{"compound": "Mn2P", "space_group": "I4/mcm, no. 140", "method": "MACE-MPA-0 (machine-learned potential)", "remark": "without LO-TO splitting", "highest optical phonon frequency at Γ [cm-1]": 305}
{"compound": "Ag2Cs3I", "space_group": "P4/mmm, no. 123", "system": "+3% uniaxial strain along [100]", "method": "HSE06", "calculated VBM–CBM gap [eV]": 0.4}
{"compound": "tetragonal CoBaS2", "method": "WC", "calculated VBM–CBM gap [eV]": 0.0}
{"compound": "Mg2Cu3Si-type Co3Mn2Ge", "system": "-1.5% biaxial strain in the (11-20) plane", "method": "HSE06", "electronic DOS in a window of about ±0.4 eV centered on the Fermi energy [states/eV per atom]": 0.304, "spin polarization ratio near the Fermi energy [%]": -14.25, "largest on-site spin moment [μ_B]": 4.160, "energy relative to the unstrained structure [meV per atom]": 5.042, "mean in-plane stress σ_∥ (positive = tensile) [GPa]": -4.257}
{"compound": "Ni6ZnGe", "space_group": "P-6m2", "system": "on the lattice of Ni6ZnSn", "method": "PBEsol", "electronic DOS in a window of about ±0.2 eV centered on the Fermi energy [states/eV per atom]": 1.111, "spin polarization ratio near the Fermi energy [%]": -41.51, "largest on-site spin moment [μ_B]": 0.197}
{"compound": "C8H6S2", "space_group": "P21/c", "system": "+2.4% shear strain between [001] and [010]", "method": "rVV10", "lowest zone-centre optic mode frequency (negative when imaginary) [cm-1]": 35.29}
{"compound": "KNbSe2", "space_group": "P63/mmc", "method": "PBEsol", "bulk modulus K [GPa]": 64}
{"compound": "WVNbTaTe8", "space_group": "Cm, no. 8", "method": "HSE06", "total magnetic moment per atom [μ_B/atom]": 0.1}
{"compound": "Li3SbS4", "space_group": "I4/mmm, no. 139", "method": "r2SCAN", "formation energy from the elements [eV/atom]": -0.9}
{"compound": "HgAg2SiSe2Te2", "space_group": "Pm, no. 6", "method": "PBEsol", "cell volume per atom [Å³/atom]": 28}
{"compound": "TaNb2SiGe5", "space_group": "C2, no. 5", "system": "+2.4% biaxial strain in the (001) plane", "method": "PBEsol", "electronic DOS in a window of about ±0.2 eV centered on the Fermi energy [states/eV per atom]": 0.384, "energy relative to the unstrained structure [meV per atom]": 19.03, "mean in-plane stress σ_∥ (positive = tensile) [GPa]": 7.750}
{"compound": "FeMn3B3C", "space_group": "Pm, no. 6", "system": "+0.8% biaxial strain in the (001) plane", "method": "HISS", "electronic DOS in a window of about ±0.2 eV centered on the Fermi energy [states/eV per atom]": 0.183, "spin polarization ratio near the Fermi energy [%]": -7.86, "largest on-site spin moment [μ_B]": 3.148}
{"compound": "Al2RhIr2MnZr2", "space_group": "P-4m2, no. 115", "method": "r²SCAN-L", "remark": "doubtful: it includes the strain energy of another functional's geometry", "formation energy from the elements [eV/atom]": -0.8}
{"compound": "scheelite VScO4", "system": "-0.5% biaxial strain in the (001) plane", "method": "PBEsol", "cell volume per atom [Å³/atom]": 10, "measured": "unstrained VScO4 (I41/amd): volume = 11.72 Å³/atom (diffraction)"}
{"compound": "palmierite-type Nb2Ba3O8", "system": "-1% biaxial strain in the (0001) plane", "method": "PBEsol", "calculated smallest direct gap [eV]": 4.736}
{"compound": "Fe3CoPdCu", "space_group": "P3m1", "method": "EAM (force field)", "Voigt–Reuss–Hill shear modulus [GPa]": 56.17, "Young's modulus E in the Hill approximation [GPa]": 151.5, "stiffness matrix element C11 [GPa]": 275.8, "stiffness matrix element C12 [GPa]": 125.5, "stiffness matrix element C13 [GPa]": 101.6, "stiffness matrix element C33 [GPa]": 289.4}